Simulation summary

formula	symmetry	system	experiment	theory	remark	result
(001) pyrite-type PdSe2 surface	-	d_slab = 9.5 Å	PdSe2 (puckered pentagonal layered, Pbca): work function 4.88 eV (film, 20 layers, Kelvin probe force microscopy)	r²SCAN	-	work function 5.0 eV
SnSi2Ge3	Cm, no. 8	-	-	PBE	-	lattice constant a 7.097 Å; lattice constant b 12.35 Å; lattice constant c 7.095 Å
CaCo2Ge2	I4/mmm, no. 139	-	-	PET-OMat-S (machine-learned potential)	-	volume 16 Å³ per atom
In4AlN2Sb3	Cm, no. 8	substitutional Se impurity at the Sb site (Se(Sb)) (next to 4 In), 1 in every 9 substituted	-	r²SCAN	doubtful: it includes the strain energy of another functional's geometry	substitution energy -1.5 eV
Sr2ZrTiO6	P4/m, no. 83	-	-	PBEsol	-	formation energy -3.3 eV per atom
B2 PdCu	-	-	-	PBEsol	-	mean Fermi velocity 3.764 10⁵ m/s
1T-HfSe2	P-3m1	sheet, 3 layers	-	PBE	-	electron affinity 5.1 eV
(11-20) GaAlO3 surface	R-3, no. 148	d_slab = 4.9 Å	-	PBE	-	electron affinity 4.6 eV
ordered Cd0.75Zn0.25S	P-43m, no. 215	neutral Cd vacancy (V(Cd)), vs. pure elements, 32 atoms/cell	-	PBEsol	-	formation energy 3.9 eV
Nb2WMoS8	Pmm2, no. 25	substitutional Ta impurity at the Nb site (Ta(Nb)) (site 2 of 2), 1 in every 4 substituted	-	optB88-vdW	-	substitution energy -0.2 eV
Mn4CoNiCu2Sb4	I-42m	-	-	MACE-MPA-0 (machine-learned potential)	-	bulk modulus 82 GPa
BiNbC2	R3m	sheet, 3 layers	-	PBE+D3(BJ)	-	mean distance to the nearest neighbour 2.117 Å; height between the outermost atoms 17.98 Å; mean spacing of the layers 7.154 Å